layered LiNbO2, -2% uniaxial strain along [11-20]
functional: r2SCAN+D3(BJ)-ATM
volume: 9.3 Å³/atom
experimental value: unstrained LiNbO2 (P63/mmc): volume 9.66 Å³/atom (diffraction)

HfTiAu2 (P4mm), at 10 GPa
functional: PET-OMat-S (machine-learned potential)
lowest zone-centre optic mode frequency (negative when imaginary): 106.5 1/cm

ZrV4W (F-43m)
functional: r2SCAN meta-GGA
lowest zone-centre optic mode frequency (negative when imaginary): 148.9 1/cm

TiSn3S7Se (R3m)
functional: r2SCAN meta-GGA
lattice parameter along the a axis: 7.454 Å
unit-cell parameter c: 17.48 Å
calculated density: 4.190 g/cm3
mean nearest-neighbour distance: 2.523 Å

CoNiSi2 (Pmc21)
functional: rev-vdW-DF2
volume: 11.9 Å³/atom

Y3AuNiCuAl3 (P-6)
functional: GGA-PBEsol
remark: without LO-TO splitting
highest-frequency Γ mode without LO–TO splitting: 295 1/cm

Cd3Hg2Se2Te3 (R3m)
functional: AM05
volume: 32.5 Å³/atom

Cs2ZnGeCl6 (Fm-3m)
functional: PBEsol+D3(BJ)
volume: 25.4 Å³/atom

Zn7S2Se2Te3 (C2/m)
functional: MACE-MPA-0 (machine-learned potential)
remark: without LO-TO splitting
highest-frequency Γ mode without LO–TO splitting: 266 1/cm

InGa2NAs2 (Imm2)
functional: DFT-LDA
volume: 19.5 Å³/atom

MnIr3 (P2/m)
functional: r2SCAN meta-GGA
E_form: -0.22 eV per atom

Nb2Ru2CN2 (Imm2)
functional: SG4
E_form: -0.28 eV per atom

IrAlCu2 (P4mm)
functional: GGA-PBEsol
DOS within ~0.2 eV of EF: 0.298 states/eV per atom
mean Fermi speed: 6.165 10⁵ m/s
Voigt–Reuss–Hill shear modulus: 74.14 GPa
Hill Young's modulus EH: 197.3 GPa
C11: 230.8 GPa
C12: 178.8 GPa

CaNb2O6 (C2/m)
functional: r2SCAN meta-GGA
volume: 13.8 Å³/atom
experimental value: CaNb2O6 (Pbcn): volume 12.41 Å³/atom (diffraction)

Ca2ScN3 (Immm)
functional: DFT-LDA
E_form: -1.43 eV per atom

In2GaAlSb4 (P-4m2)
functional: GGA-PBEsol
remark: without LO-TO splitting
highest-frequency Γ mode without LO–TO splitting: 308 1/cm

Y10PN (P2/m), +2% biaxial strain in the (001) plane
functional: HSE06 hybrid DFT
volume: 30.3 Å³/atom

Zr2Nb2Pd (I4/mmm)
functional: PET-OMAD-S (machine-learned potential)
volume: 18.5 Å³/atom

2H-YCuO2 (P63/mmc), +1% biaxial strain in the (0001) plane
functional: r2SCAN meta-GGA
elastic strain energy: 1.876 meV atom⁻¹
mean in-plane stress σ∥ (positive = tensile): 1.938 GPa

Mg3ZrTi2Pd6 (Immm)
functional: r2SCAN meta-GGA
E_form: -0.64 eV per atom

VNbMoP3 (R3)
functional: r2SCAN+SOC
volume: 14.6 Å³/atom

Cs2Li3I5 (C2/m), at 8 GPa
functional: mTASK
calculated band-gap energy: 5.39 eV

NbMo4Pt2Ru (P-4m2)
functional: vdW-DF-cx
remark: doubtful: it includes the strain energy of another functional's geometry
E_form: -0.18 eV per atom

Sr2MgAl (R3m)
functional: r2SCAN meta-GGA
E_form: -0.06 eV per atom

SrMgGa4 (P6/mmm)
functional: HSE06 hybrid DFT
E_form: -0.34 eV per atom

Li3Tl (Fm-3m), -0.5% biaxial strain in the (111) plane
functional: WC
DOS within ~0.2 eV of EF: 0.388 states/eV per atom
mean Fermi speed: 8.515 10⁵ m/s

AlSb (P42/mnm)
functional: GGA-PBEsol
calculated band-gap energy: 0.73 eV
experimental value: AlSb (cubic, F-43m): band gap 1.62 eV (298 K)

Cd2Mg2SeS3 (C2)
functional: TASK
me*: 0.30 m_e

InBSb2 (P-4m2)
functional: GGA-PBEsol
remark: doubtful
bulk resistivity at room temperature: 92.2 μΩ·cm

NaGeP (P63mc)
functional: r2SCAN meta-GGA
volume: 21.5 Å³/atom

Sc3Al2N5 (I4/mmm)
functional: GGA-PBEsol
lattice parameter along the a axis: 3.076 Å
unit-cell parameter c: 21.59 Å
calculated density: 4.210 g/cm3
mean nearest-neighbour distance: 2.111 Å

GaAlO3 (P21/m), on the lattice of ScAlO3
functional: DFT-LDA
remark: without LO-TO splitting
highest-frequency Γ mode without LO–TO splitting: 746 1/cm